Simulation summary

Rh₃Zr₂Y₂ in R-3m, no. 166 by BEEF-vdW -> volume 21.6 Å³/atom
VOF₂ in Imm2, no. 44, all spins aligned parallel by rev-vdW-DF2 -> volume 12.1 Å³/atom
Pt₇Co in Fm-3m, no. 225 by HSE06 (remark: doubtful) -> volume 14.9 Å³/atom
InWOBr₄ in C2/m, no. 12, biaxial ε∥ = -4.5%, (100) plane by rev-vdW-DF2 -> volume 24.3 Å³/atom
In₄La₃Ge₂ in C2/m, no. 12, biaxial ε∥ = -1.5%, (001) plane by HSE06 -> volume 26.9 Å³/atom
TiZr₂S₆ in P-31m, no. 162 by r2SCAN+rVV10 -> volume 21.7 Å³/atom
Nb4W5 in P-3m1 by r²SCAN -> volume 16.7 Å³/atom
NbAs₂ in Pa-3, no. 205 by PBEsol -> volume 20.8 Å³/atom; vs experimental value: NbAs2 (C2/m): volume 18.01 Å³/atom (295 K, diffraction)